Simulation summary

formula; space group; system; method; remark; result; measured
HfSnSSe3; -; sheet, on the lattice of TiSnSSe3; GGA-PBEsol; -; density of states within about 0.2 eV of the Fermi level 0.180 states/eV per atom; -
TiCu₅; F4̄3m; -; HSE06 hybrid DFT; -; density of states within about 0.2 eV of the Fermi level 0.487 states/eV per atom; -
ScRh₄Ga₃; R3̄m; -; vdW-DF-cx; -; density of states within about 0.2 eV of the Fermi level 0.328 states/eV per atom; -
CdTaNi₂; P4/mmm; -; r2SCAN meta-GGA; -; "density of states within about 0.2 eV of the Fermi level 0.436 states/eV per atom; mean Fermi velocity 4.590 10⁵ m/s; shear modulus (Hill average) 58.32 GPa; Young's modulus (Hill average) 154.3 GPa; elastic constant C11 222.4 GPa; elastic constant C12 145.7 GPa"; -
ZrIr; P4/mmm; -; DFT-LDA; -; "density of states within about 0.2 eV of the Fermi level 0.955 states/eV per atom; mean Fermi velocity 4.929 10⁵ m/s; shear modulus (Hill average) 51.48 GPa; Young's modulus (Hill average) 143.7 GPa; elastic constant C11 267.3 GPa; elastic constant C12 190.2 GPa"; -
Ca₂La₂Pd₂CuAg; Cm; -; HSE06 hybrid DFT; -; density of states within about 0.2 eV of the Fermi level 0.564 states/eV per atom; -
infinite-layer SrCuO₂; P4/mmm; at 2 GPa; optB88-vdW; -; "density of states within about 0.2 eV of the Fermi level 0.184 states/eV per atom; mean Fermi velocity 6.603 10⁵ m/s"; -
manganese ditelluride; P6₃mc; keeping the TiTe₂ lattice; TPSS; -; "density of states within about 0.2 eV of the Fermi level 0.513 states/eV per atom; spin polarisation near the Fermi level 50.11 %; largest spin moment on one atom 3.263 μB"; unstrained MnTe2 (Pa-3): ordered moment 4.28 μB (for Mn, 4 K, neutron diffraction)
indium(II) telluride; Fm3̄m; ε_[110] = -1%, uniaxial; GGA-PBEsol; -; "density of states within about 0.2 eV of the Fermi level 0.460 states/eV per atom; mean Fermi velocity 10.12 10⁵ m/s; energy relative to the unstrained cell 0.450 meV/atom; uniaxial stress, positive in tension -0.480 GPa"; -
FeZn₆; Fm3̄m; +3% (111) biaxial strain; DFT-LDA; -; "density of states within about 0.2 eV of the Fermi level 0.349 states/eV per atom; spin polarisation near the Fermi level 10.74 %; largest spin moment on one atom 1.051 μB; magnetocrystalline anisotropy (positive for an easy axis) 0.000 meV/atom; magnetocrystalline anisotropy per volume (positive for an easy axis) 0.003 MJ/m³; orbital moment of the most magnetic element 0.034 μB"; -
Ti₆Si₂BC; C2/m; +2% (001) biaxial strain; r2SCAN meta-GGA; -; "density of states within about 0.2 eV of the Fermi level 0.629 states/eV per atom; energy relative to the unstrained cell 9.806 meV/atom; mean in-plane stress, positive in tension 5.612 GPa"; -
ordered Ge₀.₅Si₃.₅C; Imm2; -; r2SCAN+SOC; -; density of states within about 0.2 eV of the Fermi level 0.051 states/eV per atom; -
Ta₃NbRu₃Co; Amm2; -; LAK; doubtful: the average over energy may be far from the value at the Fermi level itself, and can even change the other way; density of states within about 0.2 eV of the Fermi level 0.747 states/eV per atom; -
YNi4SnAl2; R-3m; on the lattice of YNi4GaAl2; GGA-PBEsol; -; "density of states within about 0.2 eV of the Fermi level 0.577 states/eV per atom; shear modulus (Hill average) 53.46 GPa; Young's modulus (Hill average) 143.3 GPa; elastic constant C11 269.7 GPa; elastic constant C12 134.1 GPa; elastic constant C13 119.2 GPa"; -
NbSn₂S₅Se; P3m1; ε_[112̄0] = -1.5%, uniaxial; DFT-LDA; -; density of states within about 0.2 eV of the Fermi level 0.275 states/eV per atom; -
Sc3CoIn2; P4/mmm; at 5 GPa; r2SCAN meta-GGA; -; "density of states within about 0.2 eV of the Fermi level 0.370 states/eV per atom; spin polarisation near the Fermi level -15.38 %"; -